Lu1 S1 in F-43m, cubic was studied in WC (remark: doubtful: it includes the strain energy of another functional's geometry), where its E − E_rocksalt equals 461.4 meV per atom.
P1 Ta1 in P-6m2, hexagonal (-2.25% (11-20) biaxial strain, out-of-plane dimension fixed) was studied in r2SCAN meta-GGA, where its density of electronic states g(E) within roughly 0.2 eV on either side of the Fermi level equals 0.140 states/eV per atom, its elastic strain energy equals 28.77 meV per atom and its mean in-plane stress (negative in compression) equals -13.48 GPa.
Within DFT-LDA, Mn1 N1 P1 V1 in Cc, monoclinic (-0.8% isotropic strain within the (001) plane) is found to have a cell volume per atom of 10.5 Å^3/atom.
InScSi2O7 in C2 was studied in DFT (PBEsol), where its calculated E_g equals 3.33 eV.
Within DFT (PBEsol), β-FeB in Pnma, orthorhombic (-1.5% isotropic strain within the (001) plane) is found to have a density of electronic states g(E) within roughly 0.2 eV on either side of the Fermi level of 0.797 states/eV per atom, a spin polarisation in the vicinity of the Fermi level of -73.27 % and a maximum site-projected spin moment of 1.220 μ_B. When unstrained FeB (Pnma) is measured, the ordered moment is 1.1 μB (for Fe, 4 K, magnetisation).
Within MACE-MPA-0 (machine-learned potential), WCu2Al in Fm-3m is found to have an E_f of 0.25 eV per atom.
Within DFT (PBEsol), a sheet of HfSe2 (-0.5% biaxial strain in its plane) is found to have a mean NN distance of 2.671 Å, a thickness between the outermost atoms of 3.357 Å, a minimum distance from Se to its nearest neighbors of 2.671 Å and a longest center-to-vertex distance in the Se coordination polyhedron of 2.671 Å.
Within DFT (PBEsol), Ag1 Co1 Cu2 in P-6m2, hexagonal (fixed AgCu2Al cell) is found to have a density of electronic states g(E) within roughly 0.2 eV on either side of the Fermi level of 0.789 states/eV per atom, a Fermi velocity averaged over the Fermi surface of 3.741 10⁵ m/s, a spin polarisation in the vicinity of the Fermi level of -57.00 %, a maximum site-projected spin moment of 1.693 μ_B, an unscreened plasma energy averaged over polarisation directions of 6.238 eV and a Drude ħω_p (ab-plane component) of 6.204 eV.
Within DFT (PBE), Hf1 O4 Si1 in C2/m, monoclinic is found to have a D_calc of 6.533 g/cc, a mean NN distance of 1.835 Å, a cell length a of 10.49 Å, a lattice constant b of 3.781 Å, a c of 7.429 Å and a lattice parameter β (conventional cell) of 111.0 degrees. In experiments on Hf1 O4 Si1 (hafnon, zircon type, I41/amd), the density is 7 g/cm³.
Ge1 S2 Sb2 Te2 in R3m, rhombohedral was studied in DFT-LDA (remark: doubtful: it includes the strain energy of another functional's geometry), where its E_f equals -0.06 eV per atom.
fluorite-type CoSi2 in Fm-3m, cubic was studied in TPSS, where its density of electronic states g(E) within roughly 0.2 eV on either side of the Fermi level equals 0.336 states/eV per atom and its Fermi velocity averaged over the Fermi surface equals 7.578 10⁵ m/s.
Within MACE-MPA-0+D3(BJ) (machine-learned potential), Al1 Ga2 N5 Sc2 in C2/m, monoclinic is found to have a K_0 of 216 GPa.